DFT results

Sc2Co (I4/mcm), (101) surface, 4.2 Å film / r²SCAN / electronic DOS in a window of about ±0.2 eV centered on the Fermi energy: 1.069 states/eV per atom
monoclinic CrPt3Se8 (P2/m) / HSE / calculated band gap Eg: 0.00 eV
hexagonal FeTe / GGA-PBEsol / average volume per atom: 17.3 A^3/atom [experiment: volume = 17.67 Å³/atom (diffraction)]
MoSi2-type Hf2Cu (I4/mmm), Zr substituting for Hf, under -0.8% of biaxial strain in the (001) plane, 5.56% Zr / r²SCAN / electronic DOS in a window of about ±0.4 eV centered on the Fermi energy: 0.508 states/eV per atom
Mo3Se2STe3, atomically thin sheet / GGA-PBEsol (remark: doubtful: the cell and its end members may not have kept one structure) / mixing energy relative to isostructural MoSeTe and MoSTe sheets: -3.132 meV/atom
D0a NbNi3 / r2SCAN+rVV10 / electronic DOS in a window of about ±0.2 eV centered on the Fermi energy: 0.624 states/eV per atom
HgSbSe3, sheet / GGA-PBEsol / VBM depth below vacuum: 5.52 eV
monoclinic InGa5N6 (Pm) / GGA-PBE / direction-averaged hole mass mh (harmonic mean): 0.294 m_0